{"compound": "SnSiO4", "space_group": "F-43m", "method": "r2SCAN", "calculated smallest direct gap [eV]": 3.556}
{"compound": "β′-AgMg", "method": "PET-OMat-S (machine-learned potential)", "aggregate compressional wave velocity V_P [km s⁻¹]": 4.105, "polycrystalline shear wave velocity [km s⁻¹]": 2.182, "Debye temperature from elastic constants [K]": 274.3}
{"compound": "LaLuAl2O6", "space_group": "Pmma", "system": "Pmma ordering, 33% unlike pairs", "method": "SevenNet-0+D3(BJ) (machine-learned potential)", "energy relative to the Imm2 ordering [meV/atom]": 6.676}
{"compound": "W2SSe2Te", "space_group": "P3m1", "system": "P3m1 order with 17% unlike pairs", "method": "SevenNet-l3i5+D3(BJ) (machine-learned potential)", "E_f [eV per atom]": -0.5}
{"compound": "Mg3ZnO4", "space_group": "C2/m", "system": "C2/m ordering, 46% unlike pairs", "method": "LDA", "calculated band gap [eV]": 3.2}
{"compound": "Pb2MgWO6", "space_group": "Fm-3m", "method": "HSE06", "calculated smallest direct gap [eV]": 3.790}
{"compound": "GaAlN2", "space_group": "Pm", "system": "+1.2% biaxial strain in the (010) plane", "method": "PBEsol", "mean atomic volume [Å³/atom]": 11}
{"compound": "WZrS2Te2", "space_group": "P-6m2", "method": "PBE", "DOS near E_F (about ±0.2 eV) [states/eV per atom]": 0.491}
{"compound": "TiSi4C5", "space_group": "R3m", "system": "at 2 GPa", "method": "r2SCANh", "calculated band gap [eV]": 1.9}
{"compound": "Heusler Co2MnSi", "method": "PET-OMat-S (machine-learned potential)", "aggregate compressional wave velocity V_P [km s⁻¹]": 6.720, "polycrystalline shear wave velocity [km s⁻¹]": 3.592, "Debye temperature from elastic constants [K]": 534.6, "lab value": "Debye temperature = 520 K (calorimetric, low-temperature specific heat)"}
{"compound": "LaAg2Al3", "space_group": "P6/mmm", "method": "PBE", "remark": "without LO-TO splitting", "highest-frequency Γ mode without LO–TO splitting [1/cm]": 368}
{"compound": "HfZrSi2O8", "space_group": "Pmm2", "system": "on the lattice of HfZrTi2O8", "method": "LDA", "calculated band gap [eV]": 1.2}
{"compound": "GaInSb2", "space_group": "P3m1", "method": "LDA", "unit-cell parameter a [Å]": 4.410, "unit-cell edge length c [Å]": 7.293, "density [g/cm³]": 5.788, "average nearest-neighbour interatomic distance [Å]": 2.673, "shortest Sb–X distance (X in the first shell) [Å]": 2.634, "maximum first-shell bond length around antimony [Å]": 2.797}
{"compound": "TiTaVN3", "space_group": "Imm2", "method": "PBEsol", "DOS near E_F (about ±0.2 eV) [states/eV per atom]": 0.562}
{"compound": "HfSSe", "space_group": "P21/m", "system": "+0.8% uniaxial strain parallel to [001]", "method": "LDA", "E_strain [meV/atom]": 0.426, "uniaxial normal stress (compression negative) [GPa]": 1.018}
{"compound": "CuBiAsCl", "space_group": "R3m", "system": "at 4 GPa", "method": "MACE-MPA-0+D3(BJ) (machine-learned potential)", "mean atomic volume [Å³/atom]": 24}
{"compound": "MgZnCl4", "space_group": "P-4m2", "system": "+2% uniaxial strain parallel to [110]", "method": "rev-vdW-DF2", "calculated band gap [eV]": 3.9}
{"compound": "Al2SeS", "system": "2D form, biaxially strained in plane by -1%", "method": "HSE06@PBE", "calculated band gap [eV]": 2.9}
{"compound": "HgInGaS4", "space_group": "Aem2", "method": "PET-OMat-S (machine-learned potential)", "K_0 [GPa]": 31}
{"compound": "Mg4TeSeS2", "space_group": "Cm", "method": "r2SCAN", "remark": "doubtful", "direction-averaged hole mass m_h (harmonic mean) [m_e]": 0.662}
{"compound": "ZrSnGeSi3N8", "space_group": "R3m", "system": "+2.4% uniaxial strain parallel to [0001]", "method": "PBEsol", "direction-averaged hole mass m_h (harmonic mean) [m_e]": 0.350, "E_strain [meV/atom]": 5.471, "uniaxial normal stress (compression negative) [GPa]": 6.821}
{"compound": "PtMoSe3Te", "system": "sheet", "method": "HSE06@PBE", "remark": "doubtful", "conduction band minimum below the vacuum level [eV]": 4.9}
{"compound": "Cd2Hg2Cl3I5", "space_group": "Pmm2", "method": "rSCAN", "m_e* [m_e]": 0.30}
{"compound": "TaSbO5", "space_group": "P1", "system": "P1 ordering, 67% unlike pairs", "method": "PBEsol", "density [g/cm³]": 6.600, "average nearest-neighbour interatomic distance [Å]": 1.927, "unit-cell parameter a [Å]": 5.446, "b [Å]": 6.772, "unit-cell edge length c [Å]": 8.579}
{"compound": "HfPtCl6", "space_group": "P312", "system": "at 3 GPa", "method": "PBE+D3(BJ)", "DOS near E_F (about ±0.2 eV) [states/eV per atom]": 0.823}
{"compound": "tetragonal HfO2", "method": "WC", "remark": "doubtful: it includes the strain energy of another functional's geometry", "relative energy vs. the P21/c polymorph [meV/atom]": 44.96}
{"compound": "CoNiO2", "space_group": "P2/m", "system": "+1.6% biaxial strain in the (100) plane", "method": "PBE", "largest on-site spin moment [Bohr magnetons]": 2.415, "E_strain [meV/atom]": 3.214, "average of the two in-plane principal stresses (tension taken as positive) [GPa]": 3.685}
{"compound": "Sr2RuO2S2", "space_group": "Imm2", "method": "PBE", "maximum first-shell bond length around oxygen [Å]": 2.008}
{"compound": "Ag2HOI", "space_group": "Pnma", "method": "PBE+D3(BJ)", "direction-averaged hole mass m_h (harmonic mean) [m_e]": 1.481}
{"compound": "Zr4CBi4", "space_group": "I4/mmm", "method": "PBEsol", "mean atomic volume [Å³/atom]": 31}
{"compound": "Zr3MoSi4", "space_group": "Pm", "method": "SCAN", "DOS near E_F (about ±0.2 eV) [states/eV per atom]": 0.481}
{"compound": "ScInO3", "space_group": "R32", "method": "MACE-MPA-0 (machine-learned potential)", "Voigt–Reuss–Hill shear modulus [GPa]": 68.54, "VRH Young's modulus [GPa]": 179.9, "stiffness matrix element C11 [GPa]": 270.1, "stiffness matrix element C12 [GPa]": 133.6, "stiffness matrix element C13 [GPa]": 104.8, "stiffness matrix element C33 [GPa]": 226.3}